Ca1 Pt4 Y3 Zn2 (No. 5) by PET-OMAD-S (machine-learned potential) (remark: without LO-TO splitting) => top zone-centre optical mode 230 1/cm
Pd2 Pt3 (No. 164), on the lattice of Pt3Au2 by hybrid DFT (HSE06) (remark: without LO-TO splitting) => top zone-centre optical mode 162 1/cm
Cs1 I1 O6 Sn1 (No. 149) by DFT (PBEsol) (remark: without LO-TO splitting) => top zone-centre optical mode 659 1/cm
ordered In$_{0.8}$Al$_{0.2}$As (No. 119) by PET-OMat-S (machine-learned potential) (remark: without LO-TO splitting) => top zone-centre optical mode 330 1/cm
O6 P2 Pd1 (No. 53), +1.5% uniaxial strain along [100] by MACE-MPA-0 (machine-learned potential) (remark: without LO-TO splitting) => top zone-centre optical mode 1107 1/cm
Au2 Cr1 (No. 194) by SevenNet-l3i5 (machine-learned potential) (remark: not the ground state; doubtful: it relaxed to a cell whose proportions differ from the given one's by over 8%; without LO-TO splitting) => top zone-centre optical mode 273 1/cm
ordered Mg$_{0.5}$Hg$_{0.5}$SiP$_{2}$ (No. 82) by PET-OMAD-S (machine-learned potential) (remark: without LO-TO splitting) => top zone-centre optical mode 474 1/cm
3R-NbSe$_{2}$ (No. 160) by rVV10 (remark: without LO-TO splitting) => top zone-centre optical mode 266 1/cm
Br3 H4 N1 Sn1 (No. 146) by MACE-MPA-0 (machine-learned potential) (remark: without LO-TO splitting) => top zone-centre optical mode 3222 1/cm
Au1 Pt5 (No. 123) by PET-OMAD-S (machine-learned potential) (remark: without LO-TO splitting) => top zone-centre optical mode 191 1/cm
O4 Ru1 (No. 15), at 6 GPa by MACE-MPA-0+D3(BJ) (machine-learned potential) (remark: without LO-TO splitting) => top zone-centre optical mode 951 1/cm
Cs2H2SSe (Pm), on the lattice of Rb2H2SSe by DFT (r2SCAN) (remark: without LO-TO splitting) => top zone-centre optical mode 2665 1/cm
SiO2 (I-42d) by DFT (r2SCAN) (remark: without LO-TO splitting) => top zone-centre optical mode 1130 1/cm [measured: SiO2 (rutile (stishovite), P42/mnm): highest zone-centre phonon = 967 cm⁻¹ (Raman scattering)]
Cl4 O1 W1 (No. 79) by r2SCAN+rVV10 (remark: without LO-TO splitting) => top zone-centre optical mode 821 1/cm
ordered Mg$_{0.4}$Zn$_{0.6}$O (No. 8), on the lattice of Cd2Zn3O5 by DFT (r2SCAN) (remark: without LO-TO splitting) => top zone-centre optical mode 515 1/cm
BN (Fmm2), +4.5% shear strain between [001] and [100] by r2SCAN+rVV10 (remark: without LO-TO splitting) => top zone-centre optical mode 1401 1/cm [measured: unstrained BN (hexagonal, P63/mmc): highest zone-centre phonon = 1370 cm⁻¹ (Lorentz oscillator parameters from literature infrared data)]
Cu1 Rh2 Si2 (No. 127) by hybrid DFT (HSE06) (remark: without LO-TO splitting) => top zone-centre optical mode 491 1/cm
MgHfIrAl (F-43m) by DFT-LDA (remark: without LO-TO splitting) => top zone-centre optical mode 354 1/cm
Ag1 Cd2 Sc1 (No. 225) by SevenNet-l3i5 (machine-learned potential) (remark: without LO-TO splitting) => top zone-centre optical mode 159 1/cm
Ga6AlSb7 (R3m) by PET-MAD-S 1.6 (machine-learned potential) (remark: without LO-TO splitting) => top zone-centre optical mode 320 1/cm
Cs1 Li1 Mn1 Te2 (No. 119) by SevenNet-0 (machine-learned potential) (remark: not the ground state; without LO-TO splitting) => top zone-centre optical mode 261 1/cm
Cd5 Se8 Sn3 (No. 166), -1.5% biaxial strain in the (0001) plane by DFT (PBEsol) (remark: without LO-TO splitting) => top zone-centre optical mode 157 1/cm
As1 Ga1 In2 Sb2 (No. 115) by DFT (PBEsol) (remark: without LO-TO splitting) => top zone-centre optical mode 214 1/cm
Re1 Rh2 (No. 63) by SevenNet-0 (machine-learned potential) (remark: without LO-TO splitting) => top zone-centre optical mode 192 1/cm